According to DFT-HSE06, NaLaScSbO₆ (Pc, No. 7) has a V/N of 12.5 A^3/atom.
At the r2SCAN+rVV10 level, LaIn₃S₆ (P2₁/m, No. 11) shows a V/N of 22.3 A^3/atom.
According to r2SCAN+rVV10, TeSeCl (C2/m, No. 12) has a V/N of 28.7 A^3/atom.
At the r2SCAN+rVV10 level, Ca₄Bi₃ (I4̄3d, No. 220) shows a V/N of 31.5 A^3/atom.
At the DFT-r2SCAN level, CsCdAsO₄ (P2₁/m, No. 11) shows a V/N of 18.2 A^3/atom.
According to DFT-r2SCAN, barium aluminum oxide (P6₃, No. 173) has a V/N of 14.9 A^3/atom. As measured, BaAl2O4 (P6322) has a volume of 14.82 Å³/atom (diffraction).
At the DFT-r2SCAN level, Cu₃RuO₆ (R3̄, No. 148) shows a V/N of 10.1 A^3/atom.
At the r2SCAN+rVV10 level, Cs2Mg3Te4 (Ibam) shows a V/N of 37.4 A^3/atom.